* ZrSiC2 (space group P63mc), +3% biaxial strain in the (0001) plane, other dimensions held: GGA-PBEsol (remark: doubtful) relative permittivity εr (electronic contribution, averaged over directions) 13.74, mean long-wavelength refractive index 3.707
* trigonal ordered Hg0.25Mg0.75S0.75Se0.25 (space group P3m1, No. 156): GGA-PBEsol (remark: doubtful) relative permittivity εr (electronic contribution, averaged over directions) 5.444, mean long-wavelength refractive index 2.333
* tetragonal InN4Sc2Y (space group I-4m2, No. 119), +1.5% isotropic strain within the (001) plane: GGA-PBEsol (remark: doubtful) relative permittivity εr (electronic contribution, averaged over directions) 10.47, mean long-wavelength refractive index 3.236
* rutile TiO2 (space group P42/mnm): GGA-PBEsol relative permittivity εr (electronic contribution, averaged over directions) 7.953, mean long-wavelength refractive index 2.820 [measured: electronic permittivity = 7.37 (rutile, weighted mean over directions), refractive index = 2.9 (rutile, larger of the two principal indices)]
* trigonal Pb3S2Se3TeZn3 (space group P31m, No. 157): GGA-PBE (remark: doubtful) relative permittivity εr (electronic contribution, averaged over directions) 8.483, mean long-wavelength refractive index 2.913
* lithium niobite (LiNbO2), -1% isotropic strain within the (0001) plane: GGA-PBEsol relative permittivity εr (electronic contribution, averaged over directions) 8.488
* zinc blende CdS (space group F-43m, No. 216), +1% isotropic strain within the (001) plane: GGA-PBE (remark: doubtful) relative permittivity εr (electronic contribution, averaged over directions) 6.262, mean long-wavelength refractive index 2.502 [measured: unstrained CdS (hawleyite, F-43m): refractive index = 2.5 (at 589 nm); unstrained CdS (zincblende, F-43m): electronic permittivity = 5.27]
* cubic AsB: r2SCAN+D3(BJ)-ATM relative permittivity εr (electronic contribution, averaged over directions) 9.283, mean long-wavelength refractive index 3.047, refractive index difference ne − no 0.000 [measured: refractive index = 3.04 (at 908 nm, Fabry-Perot interference)]